At the vdW-DF2 level, CaAlSiN3 in Cc shows an E<sub>form</sub> of -1.41 eV per atom. At the LAK level, orthorhombic Ge<sub>3</sub>NiY in Cmmm shows an E<sub>form</sub> of -0.47 eV per atom. In experiments on IrY (Pm-3m), the formation enthalpy is -132 kJ/mol (powder, direct synthesis calorimetry at 1473 K). According to RPBE, B2 IrY in Pm-3m has an E<sub>form</sub> of -0.78 eV per atom. Experimentally, Hg2Pt (P4/mmm) has a formation enthalpy of -44.4 kJ/mol (quoted). At the LAK level, tetragonal Hg<sub>2</sub>Pt in P4/mmm shows an E<sub>form</sub> of 0.16 eV per atom. According to HSE06, orthorhombic Cs<sub>2</sub>Se<sub>8</sub>Sn<sub>3</sub>Zn in P2<sub>1</sub>2<sub>1</sub>2<sub>1</sub> (remark: it relaxed far from the starting structure) has an E<sub>form</sub> of -0.78 eV per atom. According to r2SCAN+rVV10, Heusler Mn2VGa in Fm-3m has an E<sub>form</sub> of -0.32 eV per atom. According to B3LYP, monoclinic AsNaS<sub>2</sub> in P2<sub>1</sub>/c (remark: it relaxed far from the starting structure) has an E<sub>form</sub> of -0.70 eV per atom. When ZrPd (Cm) is measured, the formation enthalpy is -122.6 kJ/mol (high-temperature mixing calorimetry at 1400 K). According to vdW-DF2, ZrPd in Cmcm has an E<sub>form</sub> of -0.65 eV per atom. At the vdW-DF3-opt2 level, fluorite-type AuGa<sub>2</sub> shows an E<sub>form</sub> of -0.22 eV per atom. At the PBEsol level, cubic Ir<sub>2</sub>Lu in Fd-3m shows an E<sub>form</sub> of -0.78 eV per atom. According to revTPSS, alpha-NaFeO2-type BiKSe<sub>2</sub> has an E<sub>form</sub> of -0.85 eV per atom. At the OFR2 level, monoclinic I<sub>6</sub>Pb<sub>5</sub>S<sub>2</sub> in C2/m shows an E<sub>form</sub> of -0.66 eV per atom. Measurements on HfRh (Pm-3m) find a formation enthalpy of -191.6 kJ/mol (experimental value quoted from Topor and Kleppa). At the r2SCAN+rVV10, corrected for spin-orbit coupling level, HfRh in Pm-3m shows an E<sub>form</sub> of -0.88 eV per atom. According to rVV10, C15 LaRh<sub>2</sub> has an E<sub>form</sub> of -0.69 eV per atom. When GdIr2 (Fd-3m) is measured, the formation enthalpy is -210 kJ/mol (powder, direct synthesis calorimetry). At the HSE06+D3 level, cubic GdIr<sub>2</sub> in Fd-3m shows an E<sub>form</sub> of -0.86 eV per atom. Experiment gives CuI (F-43m) a formation enthalpy of -0.351 eV/atom (298.15 K). According to LAK, γ-CuI has an E<sub>form</sub> of -0.26 eV per atom. At the r2SCAN0 level, cubic GaHfPd<sub>2</sub> in Fm-3m shows an E<sub>form</sub> of -0.89 eV per atom. In experiments on F5Mo (C2/m), the formation enthalpy is -1387 kJ/mol, or -2.396 eV/atom (alkaline hydrolysis calorimetry). According to vdW-DF-cx, monoclinic F<sub>5</sub>Mo in C2/m has an E<sub>form</sub> of -2.50 eV per atom. Experimentally, NiSe2 (Pa-3) has a formation enthalpy of -108.78 kJ/mol. According to r2SCAN+D4, pyrite-type NiSe<sub>2</sub> in Pa-3 has an E<sub>form</sub> of -0.35 eV per atom. As measured, Cl4Se (C2/c) has a formation enthalpy of -183.3 kJ/mol (298 K). According to PBE, beta-Cl<sub>4</sub>Se (remark: it relaxed far from the starting structure) has an E<sub>form</sub> of -0.40 eV per atom. Experiment gives O5Sb2 (C2/c) a formation enthalpy of -230 kcal/mol (291 K). At the rev-vdW-DF2 level, monoclinic O<sub>5</sub>Sb<sub>2</sub> in C2/c shows an E<sub>form</sub> of -1.32 eV per atom. In experiments on Ga2Se3 (cubic, F-43m), the formation enthalpy is -408.8 kJ/mol (298 K). According to r2SCAN+rVV10, beta-Ga<sub>2</sub>Se<sub>3</sub> has an E<sub>form</sub> of -0.69 eV per atom. Experimentally, S3Th2 (Pnma) has a formation enthalpy of -1083.7 kJ/mol, or -2.2464 eV/atom (298 K). At the r2SCAN+rVV10 level, orthorhombic S<sub>3</sub>Th<sub>2</sub> in Pnma shows an E<sub>form</sub> of -2.25 eV per atom. At the r2SCANh level, tetragonal As<sub>2</sub>Fe<sub>2</sub>Sr in I4/mmm shows an E<sub>form</sub> of -0.69 eV per atom.